Computed values

Calculations on In2AuAg5 (space group C222) (-0.8% uniaxial strain parallel to [010]) with PBEsol yield a calculated bandgap of 0.00 eV. With LDA, we obtain for tin ditelluride (space group Fd-3m) a calculated bandgap of 0.00 eV. With PBEsol, we obtain for ordered Ta0.5Nb0.5N (space group P-6) a calculated bandgap of 0.00 eV. Calculations on TiHf2SiO8 (space group I-4m2) (+3.6% [110]/[001] shear strain) with HSE06 yield a calculated bandgap of 5.54 eV. With HSE06@PBE, we obtain for HgInGaTe4 (space group I-4) (+0.75% biaxial strain in the (001) plane) a calculated bandgap of 1.17 eV. With HSE06, we obtain for CuAu-I ordered In0.5Ga0.5As (space group P-4m2) a calculated bandgap of 0.71 eV. In experiments on In0.5Ga0.5As (alloy, F-43m), the band gap is 0.81 eV. Calculations on NbRuSb (space group F-43m) (on the lattice of NbCoSb) with LDA (VWN) yield a calculated bandgap of 0.25 eV. With GW (G0W0 from PBEsol), we obtain for BAlP2 (space group P3m1) a calculated bandgap of 1.16 eV. Calculations on TaMo3S8 (space group P-6m2) (in the Mo3VS8 lattice) with PBE+D3(BJ) yield a calculated bandgap of 0.00 eV. Calculations on HgAs2O6 (space group P-31m) with PBEsol (remark: doubtful) yield a calculated bandgap of 0.76 eV. With PBE0@PBE, we obtain for ordered W0.75Mo0.25O3 (space group Amm2) (+2.4% uniaxial strain parallel to [010]) a calculated bandgap of 2.57 eV. With PBE, we obtain for TaWCN (space group Pmm2) (+2% biaxial strain in the (001) plane) a calculated bandgap of 0.00 eV. With HSE06@PBE, we obtain for cesium hexabromoselenate (space group Fm-3m) a calculated bandgap of 2.59 eV. With HSE06, we obtain for Al2YInN4 (space group P-42m) a calculated bandgap of 2.49 eV. With HSE06@PBE, we obtain for ZrSi5N8 (space group I-4) (-0.8% uniaxial strain parallel to [100]) a calculated bandgap of 4.48 eV. Calculations on omeiite (OsAs2) (space group Pnnm) with WC yield a calculated bandgap of 0.55 eV. In the lab, it shows an optical gap of 0.9 eV (298 K, diffuse reflectance). With HSE06, we obtain for perovskite-type rubidium niobate (space group Amm2) (under biaxial strain of -3% in the (001) plane) a calculated bandgap of 3.57 eV. Calculations on ordered Cd0.5Zn0.5Te (space group R3m) (+2.25% [1-100]/[11-20] shear strain) with PBEsol yield a calculated bandgap of 0.65 eV. With GW (G0W0 from PBE), we obtain for titanium orthosilicate (space group F-43m) a calculated bandgap of 7.10 eV. With PBE, we obtain for a sheet of TiTaS2Te2 (-1% biaxial strain in its plane) a calculated bandgap of 0.00 eV. Calculations on ordered Mo0.5W0.5Se2 (space group P-3m1) with PBE yield a calculated bandgap of 0.76 eV. As measured, Mo0.5W0.5Se2 (monolayer, P63/mmc) has an optical gap of 1.57 eV (monolayer, 300 K, photoluminescence). Calculations on GeBiSbS4 (space group R3m) with LDA yield a calculated bandgap of 0.25 eV. Calculations on Ga2FeTe4 (space group P-42m) (pressurized to 1.5 GPa) with PBE yield a calculated bandgap of 0.00 eV. With PBEsol, we obtain for NiIr2Fe (space group P-6m2) a calculated bandgap of 0.00 eV. With r²SCAN, we obtain for Ruddlesden-Popper strontium orthotitanate (space group I4/mmm) (pressurized to 4 GPa) a calculated bandgap of 2.48 eV. As measured, Sr2TiO4 (I4/mmm) at ambient pressure has a band gap of 3.5 eV (powder, UV-Vis against BaSO4). With PBE, we obtain for Ni4B3 (space group C2/c) (+3% biaxial strain in the (100) plane, other dimensions held) a calculated bandgap of 0.00 eV. Calculations on ordered GaP0.875As0.125 (space group R3) (under biaxial strain of +1% in the (0001) plane) with PBE+D3(BJ) (remark: doubtful: the gap is so narrow that the bands may be crossed or inverted) yield a calculated bandgap of 0.11 eV. Calculations on zeta′-SnAu5 (-3% uniaxial strain parallel to [1-100]) with LDA yield a calculated bandgap of 0.00 eV. As measured, unstrained SnAu5 (R32) has a band gap of 0 eV (a metal, no gap). Calculations on WHfO5 (space group C2/m) (Cm ordering, 86% unlike pairs) with PBE yield a calculated bandgap of 2.21 eV. Calculations on TlSe (space group P63/mmc) with PBEsol yield a calculated bandgap of 0.00 eV. As measured, TlSe (I4/mcm) has a band gap of 0.74 eV (298 K). With GW (G0W0 from PBEsol), we obtain for ZrPN3 (space group Amm2) (in the TiPN3 lattice) a calculated bandgap of 1.99 eV. With PBE, we obtain for CrTiC2 (space group R-3m) (-2.4% uniaxial strain parallel to [0001]) a calculated bandgap of 0.00 eV.